Simulation summary

bcc iron (Im-3m), (001) face, 9.9 Å film by PBE → mean distance to the nearest neighbour 2.442 Å, distance between the film's outermost nuclei 8.515 Å, shortest distance between two atoms 2.434 Å
zinc-blende gallium phosphide (F-43m), (110) face, 9.7 Å film by HSE06 → ionization energy 5.78 eV; vs experiment: ionisation energy 6.01 eV ((110) face)
tungsten(VI) oxide (WO3) (Pm-3m), neutral H interstitial (H_i), 32-atom cell, W-rich by PBE → defect formation energy 2.45 eV
Zr2CN (P4/mmm), neutral vacant Zr site (Va_Zr) (next to 2 C and 4 N), 32-atom cell, from the pure elements by PBE (remark: doubtful: it includes the strain energy of another functional's geometry) → defect formation energy 5.07 eV
B4PN3, sheet by LDA → ionization energy 5.51 eV
InBNSb (R3m), C at the N position (C_N), 1 in 7 by r2SCAN → density of states within about 0.4 eV of the Fermi level 0.110 states/eV per atom
KNa2AsO4 (I-42m), (100) face, 5.7 Å film by r2SCAN+D3(BJ)-ATM → calculated band gap 4.00 eV
Si3C (Imm2), (110) surface, 16.1 Å film by Tersoff (force field) → surface energy 2.17 J/m2
ScGaO3 (R3c) by HSE06 → calculated band gap 5.71 eV
Pt3SSe5 (Cm), sheet, 2 layers by optB86b-vdW (remark: doubtful) → electron affinity 4.95 eV
WMoS3Se (P3m1), Cl substituting for S (site 2 of 3), 16.7% Cl by PBE+D3(BJ) → lattice constant a 3.173 Å, lattice constant c 12.47 Å, mean distance from the doped site to its 3 nearest neighbours 2.582 Å, change in volume per atom 1.070 %
TiCrCl6 (R3), isolated sheet, 2 layers by LDA → largest spin moment on one atom 2.859 μB
alpha-molybdenum ditelluride, isolated sheet, 1 layer by optB88-vdW → electron affinity 4.00 eV; vs experiment: MoTe2 (P63/mmc): electron affinity 4.14 eV (film, 5.6 nm, UPS valence edge combined with the Tauc gap)
Hg3Zn3Se3Te2S (P31m) by r2SCAN → lattice constant a 7.340 Å, lattice constant c 7.005 Å
Mo3S4SeTe (Cm) by HSEsol → calculated smallest direct gap 1.979 eV
La2FeAlO6 (R-3) by PBEsol → largest spin moment on one atom 3.771 μB